revPBE gives a neutral vacant S site (site 2 of 4) in NbW3S8 (Pmm2) (relative to the pure elements, supercell of 24 atoms) (remark: doubtful: it includes the strain energy of another functional's geometry) a ΔEf of 2.38 eV. DFT-PBE predicts that Pd incorporated on the Pt sublattice in LiMg2Pt (R-3m) (doped with 25% palladium and biaxially strained by +2% in the (111) plane) has a lattice constant a of 4.633 Å, a lattice parameter c of 11.07 Å, an average nearest-neighbor distance at the 8-coordinate dopant site of 2.835 Å and a ΔV_atom/V_atom of 0.330 %. DFT (LDA) predicts that a (0001)-oriented TaSi surface (P6_3/mmc) (4.9 Å slab) has a mean nearest-neighbor separation of 2.499 Å, an extent of the slab's atomic coordinates along the surface normal of 3.139 Å and a shortest interatomic distance d_min of 2.499 Å. DFT-PBE predicts that a (11-20)-oriented CdSnS3 surface (R-3) (13.2 Å slab) has an ionization energy of 6.42 eV. PBE+D3(BJ) predicts that zirconium tetrachloride (P2/c) (remark: doubtful) has a mean atomic volume of 27.8 A^3/atom. Experiment gives it a volume of 27.82 Å³/atom (diffraction). WC predicts that a (110)-oriented molybdenum surface (Im-3m) (20.1 Å slab) (remark: doubtful: it includes the strain energy of another functional's geometry) has a surface formation energy of 3.20 J/m^2. In the lab, Mo (Im-3m) shows a mean surface energy of 1.96 J/m² (solid-vapor, at the melting point). PBE+D3(BJ) gives a sheet of 1T-tantalum disulfide (3 monolayers) an E_vac − EF of 5.11 eV. Experimentally, TaS2 (P-3m1) has a work function of 5.2 eV. DFT-PBE predicts that a neutral vacant O site in scheelite strontium tungstate (I4_1/a) (relative to the pure elements, supercell of 24 atoms) (remark: doubtful: it includes the strain energy of another functional's geometry) has a ΔEf of 5.51 eV.